Computed values

At the r2SCAN level, CdMg4S5 [R-3m] shows a D_calc of 3.38 g/cm³, an E_hull (compound itself excluded from the hull) of 27 meV per atom and a cohesive energy of 3.75 eV per atom.
According to HSE06, Bi4GeTe7 [P-3m1] has a theoretical bandgap of 1.15 eV. Experimentally, it has a band gap of 0.17 eV (layered, alternating Bi2Te3 quintuple and GeBi2Te4 septuple layers, PbBi4Te7 type, single crystal, 23 K, ARPES).
At the a model fitted to full electron-phonon transport (PBEsol, on bands fitted to HSE06's) level, SnGeO3 [R-3] (carriers: holes) shows an optimised power factor S²σ for hole doping (directional mean, model calibrated on full matrix elements) of 4.9 μW/(cm K²).
According to r2SCAN, Pt8Pd2As3Se5(10-2) surface [P1] has a surface energy per unit area of 0.81 J/m².
At the r2SCAN level, orthorhombic perovskite cadmium metastannate(010) surface shows a surface energy per unit area of 1.30 J/m².
At the r2SCAN level, rutile platinic oxide(110) surface shows an E_vac − EF of 6.93 eV.
At the r2SCAN level, MgAg4Zn3 [Im-3m] shows an rms Fermi velocity of 14.17 10⁵ m/s.
According to r2SCAN, CoNi4Be8 [I-42m] has a ΔEf of -0.21 eV per atom.
According to r2SCAN, TaAcO4 [P2_1/c] has a theoretical smallest direct gap of 5.16 eV.
According to r2SCAN, NiGeO3 [R-3] has an atomic volume of 9.6 Å3/atom.
According to r²SCAN+U, CoSrNa2O4 [I-42m] has a D_calc of 3.88 g/cm³.
At the Boltzmann equation in PET-MAD, on a structure that the potential relaxed and DFT didn't level, Al2Bi3KGe2Te4O24 [P-3] (temperature: 300) shows an average κL at 300 K (MLIP, BTE) of 3.10 W m⁻¹ K⁻¹, a BTE-calculated κ_latt in the direction of easiest heat flow at 300 K (ML interatomic potential) of 4.26 W m⁻¹ K⁻¹, a MLIP-BTE phonon thermal conductivity at 300 K, minimised over all directions of 0.78 W m⁻¹ K⁻¹, a highest-to-lowest directional ratio of lattice thermal conductivity κl at 300 K obtained by solving the BTE with a machine learning potential (MLP) of 5.47, an average isotopically pure lattice thermal conductivity at 300 K (BTE, machine-learning potential) of 3.15 W m⁻¹ K⁻¹ and a phonon ⟨Γ/ω⟩ at 300 K (MLIP, BTE) of 1.38 %.
According to HSE06, Al4Si3N8 [R3m] has a magnetic moment per atom of 0.00 μB per atom.
At the a learned potential, harmonic, on a structure that the potential relaxed and DFT didn't level, Al2GaLiO5 [Ima2] shows a MLIP-predicted lowest ω_opt(Γ) (< 0 if imaginary) of 74 1/cm, an ω_max(Γ) (MLIP, no LO-TO splitting) of 906 1/cm, a lowest vibrational wavenumber among modes that double the unit cell (machine-learned force field, negative when imaginary) of 77 1/cm, an imaginary soft-mode frequency from an ML potential (most negative value, 0 if none) of 0 1/cm, a highest phonon frequency from a machine-learned interatomic potential of 1001 1/cm and an average phonon frequency from a machine-learning interatomic potential of 453 1/cm.
According to HSE06, with r²SCAN's spin-orbit correction, Pt2PdP6 [P2_1/c] (wavelength: 630, thickness: 600, diameter: 10, bias: 0.5, gap: HSE06, bands: semilocal) has a theoretical photodiode Eg of 1.10 eV.
At the r2SCAN level, PdLi2Si [R-3m] shows a B0 of 75 GPa.
According to r2SCAN, manganous sulfide (MnS) [P6_3/mmc] has a B0 of 79 GPa. Measurements on MnS (Fm-3m) find a bulk modulus of 74 GPa (powder, X-ray diffraction in a diamond anvil cell).
At the r²SCAN+U level, cupric tungstate (CuWO4) [P-1] shows a B0 of 60 GPa. Experimentally, CuWO4 (triclinic cuproscheelite, P-1) has a bulk modulus of 139 GPa (high-pressure powder x-ray diffraction).
According to r2SCAN, the (01-12) surface of ThMg2Bi2 [P-3m1] has an E_vac − EF of 3.63 eV.
According to r²SCAN+rVV10, PdTl4I6(100) surface [P4/mnc] has a surface energy per unit area of 0.31 J/m².
According to r²SCAN+rVV10, Al3In2Sb5 [Cmc2_1] has a B0 of 53 GPa.
At the r2SCAN level, zinc titanium nitride (ZnTiN2) [Pna2_1] shows a highest piezoelectric coupling k² for thickness-longitudinal vibration of 2.3 %, a maximum longitudinal piezoelectric strain coefficient of 7.0 pC/N, a piezoelectric coefficient e33 along the direction of its maximum of 0.89 C/m2, a maximum e31,f of 0.78 C/m2, a maximum longitudinal piezoelectric voltage coefficient of 45.4 mV m/N and a maximum piezoelectric energy-harvesting FOM (e31,f)²/(ε_0ε_r) of 4.1 GPa.
According to r²SCAN+rVV10, platinum disulphide (PtS2) [Fd-3m] has a hole effective mass in the heaviest direction of 2.03 m_0, a separation ΔE between the top valence band and the next lower band at the hole band edge of 0.49 eV, a smallest separation ΔE_min to the next band for near-edge hole states of 0.00 eV and an abs(Ev↑ − Ev↓) of 0.00 eV.
According to r²SCAN+rVV10, OF7P [P-1] has a D_calc of 2.56 g/cm³, an E_hull (compound itself excluded from the hull) of 32 meV per atom and a cohesive energy of 3.29 eV per atom.
At the Boltzmann equation in r²SCAN level, Al4Si4C7 [R-3m] (temperature: 300) shows an average lattice thermal conductivity at 300 K (r2SCAN) of 70.13 W m⁻¹ K⁻¹, a minimum over directions of the lattice thermal conductivity κl at 300 K from r2SCAN Boltzmann transport of 43.46 W m⁻¹ K⁻¹, a ratio of κL in the most conductive direction to that in the least conductive at 300 K (Boltzmann transport, r²SCAN) of 1.92, a r2SCAN average phonon linewidth-to-frequency ratio at 300 K of 0.5 % and a relative coherence contribution to the lattice thermal conductivity at 300 K (BTE, r2SCAN) of 1.00 %.
According to HSE06, MnGe3O8 [Cmmm] has a magnetic moment per atom of 0.00 μB per atom.
At the the Boltzmann equation for a metal (r²SCAN, scaled by Ziman's formula, with PBEsol's spin-orbit correction) level, Li2PtGe [F-43m] (spin-orbit: if heavy) shows a r2SCAN Ziman electron-phonon resistivity at 77 K, SOC-corrected where applicable of 2.41 micro-ohm cm.
At the HSE06 level, Rb7NbBi2Sb2 [P21] shows a theoretical bandgap of 1.35 eV.
At the r²SCAN+rVV10 level, alpha-lanthanum carbide(110) surface shows an E_vac − EF of 2.26 eV.
According to r²SCAN+rVV10, Li2MgSi4Se2S2 [P-3m1] has a theoretical Kane energy EP of the lowest direct interband transition of 0.40 eV.
At the phonons at Γ and the response to a field (r²SCAN+rVV10) level, AgCuAsP3 [P2_1] (temperature: 600, bands: hse06, carriers: holes, doping: 19) shows a static dielectric constant εs (AMSET input) of 15.2 and an effective polar phonon energy of 18 meV.
According to TASK, trimagnesium dinitride (Mg3N2) [R-3c] has a theoretical bandgap of 2.70 eV. Measurements on Mg3N2 (anti-bixbyite, Ia-3) find a band gap of 2.8 eV.